Calculated properties

* tetragonal Ca2AgCu4As3 (P-4m2): DFT-r2SCAN density of states within about 0.4 eV of the Fermi energy 0.274 states/eV per atom
* monoclinic Ru2Co3 (C2/m), (100) surface plane, 3.6 Å thick layer: DFT-r2SCAN density of states within about 0.2 eV of the Fermi energy 0.990 states/eV per atom, DOS spin polarization near EF -41.40 %, highest spin moment of any atom 2.113 μB
* Al2TeSe (P3m1), Cd substituting for Al (site 2 of 4), 1 in 16: PBEsol+D3(BJ) (remark: doubtful: it includes the strain energy of another functional's geometry) energy of substitution 0.64 eV
* rhombohedral Sr2BiI (R-3m), (11-20) surface plane, 4.9 Å thick layer: DFT-r2SCAN E_vac − E_CBM 2.43 eV
* LiSrCrF6 (P312), neutral Sr interstitial, 27-atom cell: rev-vdW-DF2 total magnetization of the cell 11 μB, highest spin moment of any atom 3.655 μB
* monoclinic AlNbO4 (P2), P(O) defect (site 4 of 6), sublattice concentration 1/24: DSH (remark: doubtful: differences from other cells or methods may come from unequal k-meshes, smearings or other settings) highest spin moment of any atom 0.487 μB
* cubic TlTaF6 (Fm-3m), (110) surface plane, 10.0 Å thick layer: DFT-PBEsol E_vac − E_CBM 3.70 eV
* monoclinic Hf2PtSe3Te3 (Cm), sheet, thickness of 2 layers: vdW-DF2 (remark: doubtful: the cells may differ in a second way, such as a distortion that only some of them made, so their differences needn't come from the stated change) IP 5.04 eV
* rhombohedral Ni2InTaO6 (R3), N(O) defect (site 1 of 2), sublattice concentration 1/24: r2SCAN+rVV10 total magnetization of the cell 1 μB, highest spin moment of any atom 1.645 μB
* tetragonal Y2TaNbSi2 (P-4m2), neutral Y(i) defect, 24-atom simulation cell, with respect to the elemental phases: DFT-PBEsol formation energy E_f 3.57 eV
* triclinic HgZn5Se6 (P1), neutral V(Zn) defect (site 1 of 5), 24-site supercell: DFT-r2SCAN average outward displacement of the defect's nearest neighbors -0.069 angstrom, largest displacement magnitude among host-lattice atoms 0.140 angstrom
* trigonal Ti2NbRu6Al3 (P-3m1), neutral Nb(Ru) defect (next to 4 Al, 3 Nb and 1 Ti), 36-atom simulation cell, with respect to the elemental phases: MACE-MPA-0 (machine-learned potential) formation energy E_f 1.83 eV
* WC-type MoN (P-6m2), Br substituting for N, 5.56% Br: DFT-r2SCAN density of states within about 0.4 eV of the Fermi energy 0.544 states/eV per atom
* tetragonal Fe3B2 (P4/mbm), (101) surface plane, 7.5 Å thick layer: DFT-r2SCAN density of states within about 0.2 eV of the Fermi energy 0.426 states/eV per atom, DOS spin polarization near EF -17.36 %, highest spin moment of any atom 2.861 μB
* Ti8SiGeC4S2 (Imm2): vdW-DF3-opt2 (remark: doubtful: it includes the strain energy of another functional's geometry) formation energy from the elements -1.16 eV per atom
* Ni6Zn8Ga (R-3): DFT-HSE06 calculated VBM–CBM gap 0.00 eV
* orthorhombic In2Te (Cmcm), (010) surface plane, 19.4 Å thick layer: DFT-PBEsol surface energy 0.36 J/m2
* trigonal Y3Ag2Al (P-3m1), (10-10) surface plane, 13.1 Å thick layer: DFT-PBEsol density of states within about 0.2 eV of the Fermi energy 0.889 states/eV per atom
* monoclinic Ca2GaGeAs (P2_1/m): DFT-PBEsol V/N 24.9 Å3/atom
* triclinic Gd2CuS2Te2O14 (P-1), neutral V(O) defect (site 1 of 7), 42-atom simulation cell, with respect to the elemental phases: DFT-r2SCAN formation energy E_f 2.63 eV
* tetragonal FePd6In (P4/mmm), Mn(Fe) defect, sublattice concentration 1/4: r2SCAN+rVV10 (remark: doubtful: it includes the strain energy of another functional's geometry) energy of substitution -0.89 eV
* rhombohedral NaAlPb2O6 (R3), Pd(Na) defect, sublattice concentration 1/4: AM05 (remark: doubtful: it includes the strain energy of another functional's geometry) energy of substitution 3.42 eV
* monoclinic Pb2SeTe (C2/m), (010) surface plane, 4.4 Å thick layer: BEEF-vdW calculated VBM–CBM gap 1.32 eV [measured: bulk PbSe0.5Te0.5 (alloy, Fm-3m): band gap = 0.3 eV (300 K, optical gap)]
* TiPtCu4 (F-43m), Hf substituting for Ti, 1 in 4: r2SCAN+SOC energy of substitution -0.71 eV
* tetragonal Hf4NbC5 (I4/m): PET-OMat-S (machine-learned potential) (remark: without LO-TO splitting) highest phonon wavenumber at q = 0 (without LO–TO splitting) 622 cm⁻¹
* MgVI4 (R-3m), Ba substituting for Mg, 1 in 4: MACE-MPA-0+D3(BJ) (machine-learned potential) energy of substitution -0.90 eV
* monoclinic Zn6S5Se (C2), (100) surface plane, 11.5 Å thick layer: DFT-HSE06 calculated lowest direct band-gap energy E_dir 3.283 eV
* rhombohedral Pb7S5Se2 (R-3m), neutral V(S) defect (site 3 of 3), 42-atom simulation cell, with respect to the elemental phases: DFT-PBEsol formation energy E_f 2.14 eV
* cubic HfIrCoIn (F-43m), (110) surface plane, 6.7 Å thick layer: DFT-PBEsol density of states within about 0.2 eV of the Fermi energy 0.746 states/eV per atom
* hexagonal YPd6Sb4 (P-6m2), Bi(Sb) defect (6-fold site), sublattice concentration 1/12: DFT-PBEsol density of states within about 0.4 eV of the Fermi energy 0.440 states/eV per atom
* orthorhombic BaMgAg (Pnma), (001) surface plane, 9.0 Å thick layer: DFT-r2SCAN surface energy 0.54 J/m2
* Sb4Se3Te3 (Immm), (100) surface, 8.5 Å film: DFT-r2SCAN (remark: doubtful) density of states within about 0.2 eV of the Fermi energy 0.347 states/eV per atom